{"compound": "CdHg₂ZnTe₄", "space_group": "I4̄, No. 82", "system": "neutral Cd_Zn center, 32-atom host supercell, chemical potentials taken from the elemental phases", "method": "r²SCAN", "formation enthalpy [eV]": 0.05}
{"compound": "Ge₃Si", "space_group": "P6̄m2, No. 187", "system": "In_Ge center (site 1 of 3), 1 out of 24", "method": "AM05", "calculated energy separation between the highest filled and lowest empty states [eV]": 0.000}
{"compound": "Al3PAs2", "space_group": "P3m1", "system": "(11-20) surface, 5.9 Å film", "method": "r²SCAN", "VBM depth below vacuum [eV]": 5.65}
{"compound": "Ga2AlSbAs2", "space_group": "Imm2", "system": "(100) surface, 8.3 Å film", "method": "RPBE", "remark": "doubtful: it includes the strain energy of another functional's geometry", "surface energy γ [J/m^2]": 0.45}
{"compound": "1T-TaS₂", "system": "atomically thin sheet, 2-layer slab", "method": "r2SCAN+D3(BJ)", "energy of cleavage [J/m^2]": 0.48}
{"compound": "diamond-cubic Ge", "method": "GFN1-xTB (tight binding)", "longitudinal sound velocity v_l (polycrystalline) [km/s]": 4.711, "polycrystalline transverse sound velocity [km/s]": 2.451, "Debye temperature from elastic wave velocities [K]": 281.5, "lab value": "longitudinal speed of sound = 5.18 km/s (293 K), transverse speed of sound = 3.207 km/s (cubic, 0 K), Debye temperature = 374 K (compiled low-temperature limit)"}
{"compound": "Y₂Sc₂InN₅ (100) surface", "space_group": "C2/m, No. 12", "system": "9.6 Å slab", "method": "GGA-PBE", "mean nearest-neighbor separation [Å]": 2.160, "height difference between the highest and lowest nuclei in the film [Å]": 8.242, "shortest interatomic distance [Å]": 2.020}
{"compound": "SnS (010) surface", "space_group": "Pnma, No. 62", "system": "4.0 Å slab", "method": "GGA-PBE", "E_vac − E_CBM [eV]": 3.89, "lab value": "SnS (Pnma): electron affinity = 3.65 eV (single crystal, 300 K, XPS and IPES)"}
{"compound": "Ag", "system": "(10-10) film, about 7 Å thick", "method": "GGA-PBEsol", "remark": "doubtful", "density of states N(E) averaged over approximately E_F ± 0.2 eV [states/eV per atom]": 0.267}
{"compound": "In₅GaSe₆", "space_group": "Cm, No. 8", "system": "atomically thin sheet, 1L nanosheet", "method": "HSE06@PBE", "calculated E_gap [eV]": 2.24}
{"compound": "rock-salt ZrC (110) surface", "space_group": "Fm3̄m, No. 225", "system": "8.3 Å slab", "method": "LDA", "electron work function [eV]": 3.83, "lab value": "ZrC (Fm-3m): work function = 3.8 eV"}
{"compound": "B1 TiC", "method": "GGA-PBEsol", "cell parameter a [Å]": 4.295, "ρ_calc [g cm⁻³]": 5.021, "mean nearest-neighbor separation [Å]": 2.147, "average nearest-neighbor distance around Ti (CN = 6) [Å]": 2.147, "lab value": "a = 4.329 Å (NaCl (B1) type, stoichiometric composition), density = 4.93 g/cm³ (fcc)"}
{"compound": "Ni₂GaSb", "space_group": "Pmn2₁, No. 31", "method": "GGA-PBE", "remark": "doubtful: it includes the strain energy of another functional's geometry", "formation energy per atom [eV per atom]": -0.16}
{"compound": "GaIn₃O₆", "space_group": "R3, No. 146", "system": "Zr_In center (site 2 of 3), 1 out of 12", "method": "PET-OMat-S (machine-learned potential)", "substitution energy E_sub [eV]": -4.69}
{"compound": "Fe₃C₂ (110) surface", "space_group": "I4/mmm, No. 139", "system": "4.0 Å slab", "method": "GGA-PBE", "calculated E_gap [eV]": 0.00}
{"compound": "Hf₂Au", "system": "(110)-oriented slab, ~9 Å thick, outermost Au replaced by Cd", "method": "r²SCAN", "density of states N(E) averaged over approximately E_F ± 0.2 eV [states/eV per atom]": 0.967}
{"compound": "MgO₂", "space_group": "Pa3̄, No. 205", "system": "Cl_O center, doped with 12.5% chlorine", "method": "GGA-PBE", "total magnetization of the cell [Bohr magnetons]": 1, "maximum local spin moment [Bohr magnetons]": 0.493}
{"compound": "TiO2(B)", "space_group": "C2/m", "system": "N substituting for O (site 3 of 4), 6.25% N", "method": "HSE", "calculated energy separation between the highest filled and lowest empty states [eV]": 2.233, "total magnetization of the cell [Bohr magnetons]": 1, "maximum local spin moment [Bohr magnetons]": 0.601}
{"compound": "Al₄P₂AsSb (010) surface", "space_group": "Cm, No. 8", "system": "4.1 Å slab", "method": "GGA-PBE", "calculated E_g^dir [eV]": 2.063}
{"compound": "HfTiGeSi₃", "space_group": "C2, No. 5", "system": "Sb_Ge center, doped with 25% antimony", "method": "LDA", "density of states N(E) averaged over approximately E_F ± 0.4 eV [states/eV per atom]": 0.321}
{"compound": "Mg₄SnSi₃N₈", "space_group": "P4̄, No. 81", "system": "neutral Hᵢ center, 32-atom host supercell, chemical potentials taken from the elemental phases", "method": "GGA-PBE", "remark": "doubtful: it includes the strain energy of another functional's geometry", "formation enthalpy [eV]": 2.56}
{"compound": "In2GaAs3", "space_group": "P3m1", "system": "(11-20) surface, 10.7 Å film", "method": "HSEsol", "calculated E_g^dir [eV]": 1.233}
{"compound": "WC-type NbN", "space_group": "P-6m2", "system": "(11-20) surface, 8.9 Å film", "method": "GGA-PBE", "electron work function [eV]": 4.07, "lab value": "NbN (phase not stated): work function = 3.92 eV"}
{"compound": "Pt", "space_group": "Fm3̄m, No. 225", "method": "CHGNet 0.3.0 (machine-learned potential)", "atomic volume [A^3/atom]": 15.7, "lab value": "volume = 15.08 Å³/atom (diffraction)"}